Al₂GaN₂As (I4̄m2) was studied in PET-OMat-S (machine-learned potential), where its cell volume per atom equals 14.5 Å3/atom.

Within PBEsol+SOC, LaYGaZn (F-43m) is found to have a cell volume per atom of 23.8 Å3/atom.

Pd₂VCd (P4/mmm) was studied in mBEEF, where its cell volume per atom equals 15.3 Å3/atom.

Within r2SCAN+D3(BJ), Mo₂SSe₂Te (R3m) (-2.4% biaxial strain in the (0001) plane) is found to have a cell volume per atom of 20.1 Å3/atom.

Within DFT-PBEsol, Zn₄Ca₃BaGe₄ (C2/m) (-0.8% uniaxial strain along [001]) is found to have a cell volume per atom of 22.4 Å3/atom.

CrW₃ (Fm3̄m) was studied in revTPSS, where its cell volume per atom equals 14.5 Å3/atom.

Within DFT-PBEsol, MgRb₂C₂O₆ (R3̄m) is found to have a cell volume per atom of 13.0 Å3/atom.

LiLaSTe (R3̄m) (-0.75% biaxial strain in the (10-10) plane) was studied in SevenNet-0 (machine-learned potential), where its cell volume per atom equals 27.5 Å3/atom.

Bi₂SrO₄ (C2/m) (-1.5% biaxial strain in the (100) plane) was studied in rVV10, where its cell volume per atom equals 18.1 Å3/atom.

gamma-Ge₃N₄ was studied in DFT (LDA), where its cell volume per atom equals 9.8 Å3/atom.

Within DFT-PBEsol, Cu₂ScLaO₄ (P3̄m1) is found to have a cell volume per atom of 15.2 Å3/atom.

WTiB (Cmcm) was studied in TM, where its cell volume per atom equals 12.2 Å3/atom.

Experimentally, unstrained PbS (Fm-3m) has a volume of 25.86 Å³/atom (120 K, diffraction). Within DFT-PBEsol, rock-salt PbS (-0.5% uniaxial strain along [110]) is found to have a cell volume per atom of 25.6 Å3/atom.

Within BEEF-vdW, Sc₂LaBr₃At₆ (Cm) is found to have a cell volume per atom of 43.6 Å3/atom.

Within PET-MAD-S 1.6 (machine-learned potential), Mo3Rh5 (Amm2) is found to have a cell volume per atom of 14.3 Å3/atom.

Within DFT-PBEsol, PtRb₂F₄Cl₂ (I4/mmm) is found to have a cell volume per atom of 20.6 Å3/atom.

In the lab, Al2MgO4 (Fd-3m) shows a volume of 9.42 Å³/atom (diffraction). Al₂MgO₄ (R3m) was studied in DFT (r2SCAN), where its cell volume per atom equals 9.4 Å3/atom.

ReSSe (F4̄3m) was studied in MACE-MPA-0 (machine-learned potential), where its cell volume per atom equals 19.4 Å3/atom.

Within rVV10, Mo3S4Se2 (P3m1) is found to have a cell volume per atom of 19.2 Å3/atom.

Within vdW-DF3-opt1, ZnCd₂Se₃ (I4̄m2) (at 6 GPa) is found to have a cell volume per atom of 23.8 Å3/atom.

Experiment gives AlRu (Pm-3m) a volume of 13.39 Å³/atom (diffraction). CsCl-type AlRu was studied in DFT (LDA), where its cell volume per atom equals 12.9 Å3/atom.

Within BLYP, InAlAsSb (P3m1) is found to have a cell volume per atom of 31.6 Å3/atom.

Within hybrid DFT (HSE06), Sr2CuInO3Te (P4/nmm) is found to have a cell volume per atom of 18.0 Å3/atom.

WMoO₅ (Amm2) was studied in rMS-RPBEl, where its cell volume per atom equals 13.4 Å3/atom.